{"compound": "La₂Co₃", "space_group": "Cmce, #64", "system": "uniaxial strain ε = +0.8% along [001]", "method": "DFT-PBEsol", "volume [Å³ per atom]": 18.1, "expt.": "unstrained La2Co3 (Cmce): volume = 19.59 Å³/atom (diffraction)"}
{"compound": "GaAl₂", "space_group": "I4/mmm, #139", "system": "P = 7.5 GPa", "method": "MS2", "volume [Å³ per atom]": 15.3}